Benchmark for K2GeAs2 (Ibam)

### Volume
| source | value | notes |
|---|---|---|
| DFT-HSE06 | 31.2 Å³/atom | calculated |
| DFT-r2SCAN | 30.88 Å³/atom | calculated |
| MACE-MPA-0 (machine-learned potential) | 31.39 Å³/atom | calculated |
| PBEsol+D3(BJ) | 28.56 Å³/atom | calculated |
| rev-vdW-DF2 | 30.62 Å³/atom | calculated |
| PET-OMAD-S (machine-learned potential) | 30.27 Å³/atom | calculated |
| HSE06+D3 | 28.78 Å³/atom | calculated |
| PET-MAD-S 1.6 (machine-learned potential) | 30.99 Å³/atom | calculated |
| DFT-PBE | 31.93 Å³/atom | calculated |
| MACE-MPA-0+D3(BJ) (machine-learned potential) | 29.87 Å³/atom | calculated |
| r²SCAN+rVV10 | 30.18 Å³/atom | calculated |
| DFT-PBEsol | 30.25 Å³/atom | calculated |
| experiment | 30.58 Å³/atom | diffraction |